DFT results

cubic Laves phase lanthanum dialuminide was studied in revPBE+D3, where its isotropic shear modulus equals 51.8 GPa, its isotropic Young's modulus equals 126 GPa, its isotropic Poisson's ratio equals 0.215, its elastic constant C11 equals 154 GPa, its elastic constant C12 equals 33.3 GPa and its elastic constant C13 equals 33.3 GPa. In experiments on it, the C11 is 144 GPa.
magnesite (MgCO3) (R-3c) was studied in MS2, where its lattice constant a equals 4.631 Å and its lattice constant c equals 14.939 Å. As measured, MgCO3 (R-3c) has a = 4.632, c = 14.991 Å.
Within DFT-PBE, spinel cadmium selenochromite is found to have an elastic constant C33 of 89.1 GPa, an elastic constant C44 of 32.8 GPa and an elastic constant C66 of 32.8 GPa.
Within MS2, cyanospinel potassium cadmium cyanide is found to have a bulk modulus of 16 GPa.
Within DFT-r2SCAN, calcite CaCO3 (R-3c) is found to have a volume of 12.3 Å³/atom. When it is measured, the volume is 12.27 Å³/atom (diffraction).
Within RPBE, Cs2HgSe2 (Pbam) is found to have a volume of 49.6 Å³/atom. Experimentally, it has a volume of 39.83 Å³/atom (100 K, diffraction).
PrNi5 (P6/mmm) was studied in RPBE (remark: 4f moments left out), where its net moment equals 0.27 μB/atom.
titanium(III) oxybromide (TiOBr) (Pmmn) was studied in MS2, where its volume equals 19.9 Å³/atom. In the lab, it shows a volume of 18.77 Å³/atom (diffraction).
Within MS2, L12 CoPt3 is found to have an isotropic shear modulus of 108 GPa, an isotropic Young's modulus of 286 GPa, an isotropic Poisson's ratio of 0.318, an elastic constant C11 of 368 GPa, an elastic constant C12 of 209 GPa and an elastic constant C13 of 209 GPa. Experiment gives it a C11 of 297 GPa (L12 ordered (Cu3Au type), single crystal, 300 K, inelastic neutron scattering).
Within r2SCANh, Reuss's bound, as under hydrostatic pressure, Cs2W3O9(TeO3) (P6_3) is found to have a bulk modulus of 46 GPa.
rock-salt BaO (Fm-3m) was studied in PBE0, where its lattice constant a equals 5.531 Å. In experiments on BaO (Fm-3m), a = 5.539 Å (NaCl type, 298 K).
Within B3LYP, AuTeI (P2_1/c) (remark: it relaxed far from the starting structure) is found to have an energy of formation of -0.18 eV/atom.
Within rVV10, IrSn2 (Fm-3m) is found to have a volume of 22.9 Å³/atom. Experimentally, it has a volume of 21.22 Å³/atom (diffraction).
Cs2ZnGe3S8 (P21/c) was studied in r2SCAN+D3 (remark: it relaxed far from the starting structure), where its calculated band gap equals 2.47 eV. Experimentally, Cs2ZnGe3S8 (phase not stated) has a band gap of 3.32 eV.
indium monoiodide (InI) (Cmcm) was studied in vdW-DF3-opt2, where its volume equals 36.5 Å³/atom. Measurements on InI (Cmcm) find a volume of 37.35 Å³/atom (diffraction).
argutite (germanium(IV) oxide) was studied in r2SCAN+rVV10, where its cohesive energy equals 5.16 eV per atom. In experiments on GeO2 (P42/mnm), the cohesive energy is 340.9 kcal/mol, or 4.928 eV per atom (rutile).
Within vdW-DF-cx, zinc hexathiohypodiphosphate (Zn2P2S6) (C2/m) is found to have a volume of 19.5 Å³/atom.
Within r2SCAN+D4, InSb2S4Cl (C2/m) is found to have a lattice constant a of 19.985 Å, a lattice constant b of 3.851 Å, a lattice constant c of 11.583 Å and a cell angle β of 118.40 degrees. In the lab, it shows a = 19.877, b = 3.852, c = 11.484 Å (293 K, X-ray diffraction, on the paper's own axes).
Within MS2, scheelite hafnium germanate is found to have a calculated band gap of 4.67 eV.
Within DFT-PBEsol, Ruddlesden-Popper distrontium titanate (I4/mmm) is found to have a lattice constant a of 3.872 Å and a lattice constant c of 12.489 Å. Experiment gives it a = 3.886, c = 12.597 Å (K2NiF4 type).
Within r2SCAN+rVV10, C15 ZrV2 (Fd-3m) is found to have a cohesive energy of 5.21 eV per atom.
Within DFT-r2SCAN, alpha-vanadium hemicarbide is found to have a volume of 10.8 Å³/atom. Experimentally, it has a volume of 10.99 Å³/atom (diffraction).
potassium trihydrogen selenite (KH3Se2O6) (Pbcn) was studied in revPBE, where its calculated band gap equals 4.88 eV. In the lab, KH3Se2O6 (Pbcn) shows an optical gap of 4.9 eV (single crystal, 298 K, approximate value, optical absorption edge).
Within optB86b-vdW, hcp elemental erbium (remark: 4f moments left out) is found to have a spin moment of Er of 0.00 μB. As measured, Er (P63/mmc) has an ordered moment of 9 μB (hcp, for Er, neutron diffraction).
β-selenium(IV) chloride was studied in PET-OMATPES (a learned potential that was trained on r2SCAN), at its own relaxed structure and not DFT's, where its energy of formation equals -0.44 eV/atom. Measurements on SeCl4 (C2/c) find a formation enthalpy of -0.392 eV/atom (298 K).
rhombohedral dibismuth tritelluride was studied in PBE+D3, where its lattice constant a equals 4.383 Å and its lattice constant c equals 30.388 Å. Measurements on it find a = 4.38, c = 30.6 Å (tellurobismuthite, natural mineral, trace Se, X-ray powder diffraction).
fergusonite LaNbO4 (C2/c) was studied in r2SCAN0, where its lattice constant a equals 7.330 Å, its lattice constant b equals 11.490 Å, its lattice constant c equals 5.191 Å and its cell angle β equals 130.96 degrees. Measurements on it find a = 5.558, b = 11.529, c = 5.201 Å (monoclinic fergusonite, 300 K, I2/a setting, powder XRD, on the paper's own axes).
ceria (CeO2) (Fm-3m) was studied in PET-OMat (a learned potential that was trained on PBE), at its own relaxed structure and not DFT's, where its energy of formation equals -3.46 eV/atom. Experiment gives it a formation enthalpy of -1091 kJ/mol.
Within vdW-DF3-opt2, Na2Ta4O11 (R-3c) is found to have an energy of formation of -2.93 eV/atom.
Within optB88-vdW, 413 MAX phase AlTi4N3 is found to have an elastic constant C33 of 366 GPa, an elastic constant C44 of 158 GPa and an elastic constant C66 of 152 GPa.
Within DD-RSH-CAM with spin-orbit coupling, Rb3Ta2AsS11 (Cc) (on the r2SCAN+rVV10 structure) is found to have a calculated least direct gap of 3.52 eV. When it is measured, the optical gap is 2.21 eV (powder, electronic absorption spectroscopy).
CsCl-type ammonium chloride (P-43m) was studied in HSE06+D3, where its elastic constant C33 equals 48.8 GPa, its elastic constant C44 equals 13.7 GPa and its elastic constant C66 equals 13.7 GPa.